Simulation summary

Within r2SCAN meta-GGA, FeIr4 in I4/m is found to have a shear elastic modulus of 177 GPa and a Young's modulus of 449 GPa.
Ca[B(OH)4]2·2H2O in P2/c was studied in r2SCAN+rVV10, where its net magnetic moment μ equals 0.00 μB/atom.
Within G0W0 from HSE06, CdAlSbTe in No. 160 is found to have a min. Eg^dir (G0W0, HSE06 start) of 2.13 eV and an excess of the smallest direct quasiparticle bandgap over the fundamental one in one-shot GW from HSE06 of 0.00 eV.
Within r2SCAN meta-GGA, L10 FePt in P4/mmm is found to have a calculated density of 14.98 g cm⁻³, a decomposition energy ΔEd (compound minus competing phases) of -49 meV atom⁻¹, a cohesion energy of 5.51 eV per atom and a DOS at the Fermi level of 0.62 per eV per atom. As measured, FePt (tetraferroplatinum, tetragonal, P4/mmm) has a density of 15.16 g/cm³.
The (110) surface of V8Cr in I4/mmm was studied in r2SCAN meta-GGA, where its work function Φ equals 4.80 eV.
a Fe5Ga3Ge2(201) slab in No. 123 was studied in r2SCAN meta-GGA, where its specific surface energy equals 1.15 J/m2.
Within r2SCAN meta-GGA, Ta4NiGa in No. 125 is found to have a net magnetic moment μ of 0.00 μB/atom.
Er2Cu(SO4)2(TeO3)2 in No. 2 was studied in r2SCAN+U, where its average volume per atom equals 13.1 Å³ per atom. Measurements on Er2Cu(SO4)2(TeO3)2 (P-1) find a volume of 13.23 Å³/atom (298 K, diffraction).
Within r2SCAN meta-GGA, a CoAlSi(010) slab in No. 62 (spin-restricted) is found to have a work function Φ of 4.88 eV.
Within HSE06 hybrid DFT, Rb2CaCl4 in No. 139 is found to have a calculated min. direct gap of 6.40 eV.
Rb2WO4 in C2/m was studied in r2SCAN meta-GGA, where its B0 equals 29 GPa.
Cu2BeGeS4 in No. 121 was studied in r2SCAN meta-GGA, where its shear elastic modulus equals 44 GPa and its Young's modulus equals 113 GPa.
Within r2SCAN+U+rVV10, Na3MoO4 in No. 31 is found to have a formation energy per atom of -1.94 eV per atom.
CsRbSe3 in No. 36 was studied in HSE06 hybrid DFT, where its calculated band gap equals 1.70 eV.
LiAlSi3O8 in No. 2 was studied in diffusion Monte Carlo on cohesion (with LDA's fixed nodes), where its DMC cohesive energy equals 6.28 eV per atom.
TaIrBe in No. 62 was studied in r2SCAN meta-GGA, where its calculated density equals 15.87 g cm⁻³, its decomposition energy ΔEd (compound minus competing phases) equals 58 meV atom⁻¹, its cohesion energy equals 6.92 eV per atom and its DOS at the Fermi level equals 0.45 per eV per atom.